We ran DFT-PBE on SnNiCu (No. 139) (remark: without LO-TO splitting) and found that its highest-frequency Γ mode without LO–TO splitting is 219 cm-1. When In2Y3N5 (No. 166) is calculated with PET-OMat-S (machine-learned potential), the Hill-averaged shear modulus GH is 94.32 GPa, the VRH Young's modulus is 234.5 GPa, the elastic stiffness constant C11 is 294.2 GPa, the elastic stiffness constant C12 is 89.68 GPa, the elastic stiffness constant C13 is 77.33 GPa and the elastic stiffness constant C33 is 292.4 GPa. We ran DFT-PBE on Al4PAs2Sb (Cm) and found that its E_form is -0.42 eV per atom. As measured, BaTiO3 (phase not stated) at ambient pressure has an electron mass of 10 m_e (smallest effective mass, slightly oxygen-deficient). When cubic BaTiO3 (Pm-3m) (at 2 GPa) is calculated with DFT-PBE (remark: doubtful: the differences between the cells may be largely numerical noise or rounding), the me* is 0.59 m₀. In experiments on Ti (Im-3m), the volume is 17.68 Å³/atom (298 K, diffraction). We ran DFT (LDA) on Ti (Im-3m) and found that its average volume per atom is 15.9 Å³ per atom. We ran DFT-PBEsol on NiPt2Co2Fe5 (No. 123) (-1% uniaxial strain along [110]) and found that its lattice parameter a is 2.654 angstrom, its lattice constant c is 16.89 angstrom, its ρ is 11.81 g/cm^3, its mean NN distance is 2.474 angstrom, its shortest Ni–neighbor distance in the first coordination shell is 2.477 angstrom and its longest center-to-vertex distance in the Ni coordination polyhedron is 2.654 angstrom. When WTiN2 (No. 123) is calculated with DFT-r2SCAN, the D(E) averaged from about 0.2 eV below to about 0.2 eV above EF is 0.490 states/eV per atom and the average vF is 6.524 10⁵ m/s. When Nb2Sr3S7 (No. 12) (at 1 GPa) is calculated with DFT-PBE, the D(E) averaged from about 0.4 eV below to about 0.4 eV above EF is 0.267 states/eV per atom.